{"compound": "monoclinic TlSr₂MnCl₈", "space_group": "P2/m, #10", "method": "HSE", "calculated min. direct gap [eV]": 1.02, "calculated energy gap including spin-orbit interaction [eV]": 1.00}
{"compound": "cubic HfCu₄Zn", "space_group": "F4̄3m, #216", "method": "r²SCAN", "mean atomic volume [Å^3/atom]": 13.4}
{"compound": "Ba3Sb", "space_group": "Pnma", "method": "r²SCAN+rVV10", "mean atomic volume [Å^3/atom]": 48.5}
{"compound": "tetragonal BaMg₂GeSi", "space_group": "I4mm, #107", "method": "r²SCAN", "Mg NQCC (absolute value) [MHz]": 1.33, "highest NQR transition frequency for Mg [MHz]": 0.371, "main component V_zz of the EFG tensor at Ge [×10²¹ V/m²]": 11.1, "Ge quadrupolar asymmetry parameter η_Q": 0.00, "Ge NQCC (absolute value) [MHz]": 52.4, "highest NQR transition frequency for Ge [MHz]": 8.74}
{"compound": "beta-Ga₂Se₃", "method": "r²SCAN", "stiffness coefficient c46 [GPa]": -8.4}
{"compound": "monoclinic Ca₂MgAu₂", "space_group": "C2/m, #12", "method": "r²SCAN", "spectral reflectance R(λ) at 450 nm [%]": 67, "spectral reflectance R(λ) at 550 nm [%]": 74, "spectral reflectance R(λ) at 633 nm [%]": 75, "spectral reflectance R(λ) at 650 nm [%]": 75}
{"compound": "LaAg2Zn9", "space_group": "R-3m", "method": "r²SCAN", "calculated band-gap energy [eV]": 0.00}
{"compound": "SiO2", "space_group": "Cc", "method": "r²SCAN + SOC", "SOC-induced valence-band spin splitting [meV]": 1, "magnitude of the conduction-band spin splitting [meV]": 0.00}
{"compound": "Ba2HOBr", "space_group": "Cmme", "method": "r²SCAN", "r2SCAN-calculated gap in the absence of spin-orbit effects [eV]": 3.77}
{"compound": "KLa2PtO5", "space_group": "P4/mbm", "method": "r²SCAN", "d_NN(Pt–O) [angstrom]": 1.95, "d_NN(La–O) [angstrom]": 2.35, "d_NN(K–O) [angstrom]": 2.92}
{"compound": "rhombohedral La₆UO₁₂", "space_group": "R3̄, #148", "method": "r²SCAN", "main component V_zz of the EFG tensor at La [×10²¹ V/m²]": -17.0, "La quadrupolar asymmetry parameter η_Q": 0.59, "La NQCC (absolute value) [MHz]": 84.7, "highest NQR transition frequency for La [MHz]": 17.5, "main component V_zz of the EFG tensor at U [×10²¹ V/m²]": 56.9, "U quadrupolar asymmetry parameter η_Q": 0.00}
{"compound": "orthorhombic Au₄Zn₂Ga", "space_group": "Cmcm, #63", "method": "r²SCAN", "volume-normalised absorption cross-section of a small spherical particle in water over 400–700 nm [μm²/μm³]": 13, "volume-normalised absorption cross-section of a small spherical particle in water over 700–1350 nm [μm²/μm³]": 2.8}
{"compound": "orthorhombic C₃H₃AgN₂", "space_group": "Pbca, #61", "method": "HSE", "calculated min. direct gap [eV]": 3.84, "calculated energy gap including spin-orbit interaction [eV]": 3.82}
{"compound": "orthorhombic Sr₆PtAu₅", "space_group": "Cmmm, #65", "method": "r²SCAN", "bulk modulus B [GPa]": 46}
{"compound": "trigonal Hf₂Ni₃CuIn₂", "space_group": "P3m1, #156", "method": "r²SCAN", "average atomic basin volume of hafnium from Bader analysis [Å³]": 14.4, "average atomic basin volume of nickel from Bader analysis [Å³]": 15.4, "average atomic basin volume of copper from Bader analysis [Å³]": 15.1, "average atomic basin volume of indium from Bader analysis [Å³]": 18.3}
{"compound": "orthorhombic HfNF", "space_group": "Pmmn, #59", "method": "r²SCAN+rVV10", "electron density-of-states effective mass [m_0]": 1.8, "conduction-band effective DOS at 300 K [cm^-3]": 5.9e+19, "gap to the next-higher conduction band [eV]": 0.27, "hole eff. mass [m_0]": 0.60, "m*_DOS,h [m_0]": 1.9, "effective density of states in the valence band at 300 K [cm^-3]": 6.7e+19}
{"compound": "Cs3SnF7", "space_group": "P4/mbm", "method": "r²SCAN", "Cs 5p electron count per atom (filled states)": 5.9, "cesium 5p band centre (filled states only, valence band top at zero) [eV]": -5.82, "Sn 5s electron count per atom (filled states)": 0.5, "tin 5s band centre (filled states only, valence band top at zero) [eV]": -7.09, "Sn 5p electron count per atom (filled states)": 0.7, "tin 5p band centre (filled states only, valence band top at zero) [eV]": -4.70}
{"compound": "Fe2NiPt4Cu", "space_group": "P4mm", "method": "r²SCAN", "d_NN(Ni–Pt) [angstrom]": 2.60, "d_NN(Fe–Pt) [angstrom]": 2.65, "d_NN(Pt–Cu) [angstrom]": 2.65}
{"compound": "orthorhombic Sc₃MgRu", "space_group": "Pmma, #51", "method": "r²SCAN", "ρ [g/cc]": 4.03}
{"compound": "triclinic MnNbF₆", "space_group": "P1̄, #2", "method": "HSE", "largest absolute integrated magnetization in any Mn atomic sphere [Bohr magnetons]": 4.27, "largest absolute integrated magnetization in any Nb atomic sphere [Bohr magnetons]": 0.49}
{"compound": "cubic Ba₄Sb₆O₁₉", "space_group": "I23, #197", "method": "r²SCAN shifted to the HSE06 gap", "lowest photon energy with direct absorption coefficient α_dir ≥ 10 μm⁻¹ [eV]": 5.13, "absorption coefficient at 589 nm from direct transitions [per μm]": 0.00, "photovoltaic efficiency limit of a 0.5 μm film from direct optical transitions [%]": 0.5}
{"compound": "triclinic Ti₂Se₉", "space_group": "P1̄, #2", "method": "r²SCAN+rVV10", "average atomic basin volume of titanium from Bader analysis [Å³]": 9.4, "average atomic basin volume of selenium from Bader analysis [Å³]": 28.9}
{"compound": "monoclinic K₂Cr₂TiS₆", "space_group": "C2/m, #12", "method": "r²SCAN", "formation energy from the elements [eV atom⁻¹]": -1.37}
{"compound": "trigonal ScPd₃Ga₂", "space_group": "P3̄m1, #164", "method": "r²SCAN", "main component V_zz of the EFG tensor at Sc [×10²¹ V/m²]": -0.64, "Sc quadrupolar asymmetry parameter η_Q": 0.00, "Sc NQCC (absolute value) [MHz]": 3.41, "highest NQR transition frequency for Sc [MHz]": 0.731}
{"compound": "tetragonal Y₂AgAu₃Ga₄", "space_group": "P4̄m2, #115", "method": "r²SCAN", "remark": "metallic, and in good metals electrons carry most of the heat", "K/G": 3.57, "speed of longitudinal sound waves [km s⁻¹]": 3.88, "shear sound velocity [km s⁻¹]": 1.75, "mean sound velocity v_m [km s⁻¹]": 1.98, "characteristic Debye temperature Θ [K]": 219, "minimal lattice thermal conductivity (k_min) [W m⁻¹ K⁻¹]": 0.57}
{"compound": "orthorhombic Ni₈Ga₂B", "space_group": "Immm, #71", "method": "r²SCAN", "magnetic moment per atom [μB/atom]": 0.00}
{"compound": "tetragonal Co₂IrGa₃", "space_group": "P4/mmm, #123", "method": "r²SCAN", "N_3d(E_F) of Co in states/(eV·Co atom)": 0.41, "N_5d(E_F) of Ir in states/(eV·Ir atom)": 0.20, "N_4s(E_F) of Ga in states/(eV·Ga atom)": 0.013, "N_4p(E_F) of Ga in states/(eV·Ga atom)": 0.10}
{"compound": "SrCuSi", "space_group": "P-6m2", "method": "r²SCAN", "worst-axis ρ_0λ [×10⁻¹⁶ Ω m²]": 62.8}
{"compound": "La2RuCu", "space_group": "P21/m", "method": "r²SCAN", "spectral reflectance R(λ) at 450 nm [%]": 61, "spectral reflectance R(λ) at 550 nm [%]": 60, "spectral reflectance R(λ) at 633 nm [%]": 59, "spectral reflectance R(λ) at 650 nm [%]": 59}
{"compound": "monoclinic Ba₂NiP₃", "space_group": "P2₁/c, #14", "method": "r²SCAN", "DOS at the Fermi level [per eV per atom]": 0.48}
{"compound": "trigonal Cs₃Bi₂Cl₉", "space_group": "P3̄m1, #164", "measured": "Cs3Bi2Cl9 (Pnma): smallest direct gap = 4.42 eV (295 K, continuum onset), optical gap = 3.28 eV (spectroscopic ellipsometry)", "method": "HSE", "calculated min. direct gap [eV]": 3.84, "calculated energy gap including spin-orbit interaction [eV]": 2.73, "calculated lowest direct bandgap including spin-orbit interaction [eV]": 2.87}
{"compound": "hexagonal Y₂Ni₇Al₁₂", "space_group": "P6̄, #174", "method": "r²SCAN", "L*": 76, "CIELAB red-green coordinate a*": 0.00, "CIELAB yellow-blue coordinate b*": 1, "chroma (C*_ab)": 1}